First-principles data

Ta2MgSrBa2O9 (P-3m1) by r2SCAN -> mean atomic volume 13.4 Å^3/atom
ZnVO3 (P-1), (110) surface by r2SCAN -> γ_surf 0.79 J m-2
lutetium pyrosilicate (Fd-3m) by HSE06 -> calculated E_gap 6.99 eV; vs measured: Lu2Si2O7 (C2/m): optical gap 7.15 eV (10 K, exciton peak in synchrotron VUV luminescence excitation)
GaInTeO6 (P321) by r2SCAN -> magnetization M 0.00 μB per atom
CsSi3BP4 (P1), (001) surface by band alignment in G0W0 (on r2SCAN's bands) -> IP (G0W0) 2.27 eV, G0W0 electron affinity of the most stable surface -0.16 eV
AgPt6Hf (R-3m) by r2SCAN -> magnetization M 0.00 μB per atom
Tl4Na2RbI7 (I4/mmm), interstitial hydrogen (H_i) by the study of a defect (r2SCAN, against HSE06's band edges) -> defect formation energy E_f (EF at midgap, most favorable chemical potentials) 1.99 eV, formation energy of H_i⁺ at the VBM 0.80 eV
U5AuRb12Br36 (P-1) by r2SCAN+U (remark: the magnetic order is undecided) -> magnetization M 0.17 μB per atom
Ni4YCaSi4 (P4/mmm) by r2SCAN -> mean atomic volume 14.9 Å^3/atom
Pt2B (R3m) by r2SCAN -> D_calc 17.38 g/cm3, energy relative to competing phases 77 meV per atom, cohesive energy 6.06 eV atom⁻¹, D(EF) 0.55 per eV per atom
(20-23)-oriented Ti3ScN2 surface (P6_3/mmc) by r2SCAN -> γ_surf 2.02 J m-2
YSr2KTe4 (Cmmm) by r2SCAN+rVV10 -> formation energy per atom -1.84 eV atom⁻¹
SnAl2MgP4 (I-4) by r2SCAN -> bulk modulus K 76 GPa
LiBTeO5 (P-1) by r2SCAN -> magnetization M 0.00 μB per atom
Mg2SeF2 (I41/amd) by HSE06 -> calculated E_gap 4.08 eV
NaSiSe2 (P-1) by derived from HSE06, and from the study of doping limits (r2SCAN+rVV10, against HSE06's band edges) -> doping-limit window width 1.69 eV
NiCo3Hf2 (R-3m) by r2SCAN -> bulk modulus K 177 GPa
ZnCdCu4Ge2O8 (P1) by r2SCAN -> bulk modulus K 87 GPa
Cd4TeSe3 (P-43m) by HSE06+D3 -> calculated E_gap 1.46 eV
RbHfAsSe (Pmmn) by HSE06 -> calculated E_gap 0.00 eV
FeSi-type OsSi (P213) by r2SCAN -> D_calc 13.46 g/cm3, energy relative to competing phases -2 meV per atom, cohesive energy 6.77 eV atom⁻¹; vs measured: density 13.71 g/cm³ (FeSi type)
BaAuBi (P63/mmc) by r2SCAN+rVV10 -> magnetization M 0.00 μB per atom
Cu4CoGe (P2_1/m) by r2SCAN -> bulk modulus K 141 GPa
(111)-oriented PtSr4BO3N surface (P4/nmm) by r2SCAN+rVV10 -> γ_surf 0.86 J m-2